Calculated properties

Formula  Space group  Case  measured  Method  Remark  Result
HfTiSnS6 (hafnium titanium tin sulfide)  No. 8  2D slab, 1 ML  -  rVV10  -  hole mass (harmonic mean over directions) 0.401 m_e
Ag-Cu-In compound Ag4CuIn  No. 156  (11-20)-oriented surface, 8.8 Å thin film  -  vdW-DF2  -  work function 4.53 eV
TaWS3Se  Cm  -  -  r2SCAN+D3(BJ)  -  energy of formation -1.03 eV/atom
Cu2CdSiS2Te2  Fmm2  Bi substituting for Te, 1 in 8  -  r2SCAN+SOC  -  computed gap between filled and empty levels 0.000 eV
C1 Cu1 N2(100) surface  No. 63  5.9 Å thin film  -  PBEsol+DMFT  -  largest lasting moment of a d shell in the paramagnet 0.033 μB; largest instantaneous moment of a d shell 0.508 μB
Hf7C3  R-3m  Nb substituting for Hf (site 2 of 4), 1 in 28  -  MS-B86bl  doubtful: it includes the strain energy of another functional's geometry  substitution energy 0.41 eV
CsRbAs3 (cesium rubidium arsenide)  No. 69  K replacing Cs, substitution level 1/6  -  r2SCAN  -  substitution energy 0.25 eV
Sc-Pt-In compound ScPtIn2  No. 12  neutral Pt-on-In antisite (4-fold site), 32-atom simulation cell, with respect to the elemental phases  -  r2SCAN  -  defect formation energy -0.35 eV
CuAlTe2 (copper aluminum telluride)  No. 6  2D slab, N = 2 layers  bulk CuAlTe2 (I-42d): band gap = 2.06 eV  r2SCAN+D3(BJ)  -  computed band gap 1.32 eV
In3GaAs4 (indium gallium arsenide)  No. 38  -  In0.75Ga0.25As (alloy, F-43m): band gap = 0.57 eV (12 K, band-to-band photoluminescence peak)  evGW0@r2SCAN  -  computed band gap 0.51 eV
Nb4CuSi (niobium copper silicide)  No. 124  Ag replacing Cu, substitution level 1/8  -  r2SCAN  -  substitution energy 1.33 eV
NaRuBi2O6 (sodium ruthenium bismuth oxide)  No. 14  -  -  PBEsol  not the ground state  bulk modulus 71 GPa